First-principles data

1. BaAg2SnS4 (I222): RPBE a-axis lattice constant 6.915 Å, lattice parameter b 7.699 Å, unit cell dimension c 8.423 Å [measured: a = 6.885, b = 7.122, c = 8.136 Å (single crystal, single-crystal X-ray diffraction, on the paper's own axes)]
2. fluorite TbO2, 4f electrons in the valence: r2SCAN+U a-axis lattice constant 5.260 Å [measured: a = 5.213 Å (fluorite, 298 K)]
3. rhombohedral PrAlO3: SCAN a-axis lattice constant 5.340 Å, unit cell dimension c 12.959 Å [measured: a = 5.334, c = 12.97 Å (rhombohedral, hexagonal cell)]
4. L21 Cu2NiSn: r2SCAN+D3 a-axis lattice constant 5.958 Å [measured: a = 5.92 Å (Cu2AlMn type (L21))]